| formula | space group | case | theory | remark | result | expt. |
|---|---|---|---|---|---|---|
| Ta2NbGe6 | C222, no. 21 | (001) facet, 13.6 Å film | DFT (PBE) | - | DOS near EF (about ±0.2 eV) 0.647 states/eV per atom | - |
| Ni | - | (111) facet, 4.0 Å film | revPBE | - | magnetic moment per atom 0.7 μB per atom | - |
| SrGaAl2As | P3m1 | (11-20) surface, 4.2 Å film | r2SCAN meta-GGA | - | computed band gap Eg 0.9 eV | - |
| W | - | neutral tungsten self-interstitial, 32-atom cell, from the pure elements | rSCAN | doubtful: it includes the strain energy of another functional's geometry | defect formation energy 12.7 eV | - |
| Cd6S4TeSe | Cm, no. 8 | - | DFT (PBEsol) | - | V/N 21 Å³/atom | - |
| K3Sb | P63/mmc, no. 194 | (0001) facet, 5.3 Å film | DFT (PBEsol) | - | average nearest-neighbour interatomic distance 3.530 angstrom; slab thickness between the outermost nuclei 3.583 angstrom; minimum distance between any two atoms 3.476 angstrom | - |
| VN | P63/mmc | (11-20) surface, 6.9 Å film | DFT (PBE) | - | DOS near EF (about ±0.2 eV) 0.697 states/eV per atom | - |
| NaCuO2 | C2/m, no. 12 | fluorine on the oxygen site, 16.7% F | DFT (PBE) | - | length of lattice vector b 2.819 angstrom; c 6.169 angstrom; mean distance between the dopant and its 2 nearest neighbours 2.036 angstrom; relative change in mean atomic volume 1.318 % | - |
| B2Te5 | I4/m, no. 87 | arsenic on the tellurium site (4-fold site), 1 in 20 | DFT (PBE) | doubtful: the moment doesn't fit the electron count, so bands are partly filled on this k-mesh | computed max. energy gap near EF 0.684 eV; computed energy of the lowest unoccupied state relative to the highest occupied state 0.000 eV | - |
| InAl2N2P | P3m1, no. 156 | carbon on the nitrogen site (next to 3 Al and 1 In), 25% C | DFT (PBEsol) | - | DOS near EF (about ±0.4 eV) 0.189 states/eV per atom | - |
| cubic Cs2AgInCl6 | - | - | DFT (PBEsol) | - | lattice parameter a 10.38 angstrom; volumetric mass density 4.160 g/cm3; average nearest-neighbour interatomic distance 2.773 angstrom; mean Cl–neighbor distance (2 nearest neighbors) 2.596 angstrom | a = 10.47 Å (cubic double perovskite (elpasolite), 300 K, powder XRD) |
| ordered Hf0.2Ti0.8Se2 | P-3m1, no. 164 | - | PBE+D3(BJ) | - | DOS near EF (about ±0.4 eV) 0.298 states/eV per atom | - |
| Al2NP | P3m1, no. 156 | (11-20) facet, 7.0 Å film | r2SCAN meta-GGA | - | ionization energy 5.5 eV | - |
| TaNb2C3 | Immm, no. 71 | (001) facet, 9.5 Å film | DFT (PBE) | - | DOS near EF (about ±0.2 eV) 0.384 states/eV per atom | - |
| ordered Hf0.5Ti0.5Se2 | P-3m1, no. 164 | neutral titanium-site vacancy, 24-atom cell | r²SCAN+D3(BJ) | - | average outward breathing displacement of the defect's nearest neighbours 0.023 angstrom; largest host-atom relaxation distance 0.100 angstrom | - |
| ordered In0.5Ga0.5AlO3 | Cm, no. 8 | - | TPSS | doubtful: it includes the strain energy of another functional's geometry | energy relative to the composition-weighted average of GaAlO3 and InAlO3 in their Cm forms -24.16 meV per atom | - |
| CoNiSi4 | R-3m, no. 166 | neutral silicon-site vacancy (10-fold site), 24-atom cell, from the pure elements | WC | doubtful: it includes the strain energy of another functional's geometry | defect formation energy 2.4 eV | - |
| Cs2HfS3 | P21/m | - | DFT (PBEsol) | - | G_Hill 19.90 GPa; modulus of elasticity (Hill average) 50.01 GPa | - |
| LaIn3 | Pm-3m, no. 221 | (111) facet, 5.4 Å film | DFT (PBEsol) | - | work function φ 3.5 eV | - |
| AgCuAu2Sn2 | Immm, no. 71 | (100) facet, 4.1 Å film | PW91 | doubtful: it includes the strain energy of another functional's geometry | surface energy σ 0.8 J/m^2 | - |
| Na3AlGeSe | Cc, no. 9 | - | HSE06 hybrid DFT | - | computed max. energy gap near EF 0.992 eV; computed energy of the lowest unoccupied state relative to the highest occupied state 0.992 eV | - |
| ordered Zr0.5Ti0.5PtSi | Pmn21, no. 31 | tin on the silicon site (next to 4 Pt, 3 Ti and 2 Zr), 1 in 8 | r2SCAN meta-GGA | - | energy of substitution 1.7 eV | - |
| Se | C2, no. 5 | - | DFT-LDA | - | V/N 23 Å³/atom | Se (P21/c): volume = 28.47 Å³/atom (173 K, diffraction) |
| K5AuPAs | P63mc, no. 186 | neutral gold-site vacancy, 32-atom cell | DFT-LDA | - | computed energy of the lowest unoccupied state relative to the highest occupied state 0.000 eV | - |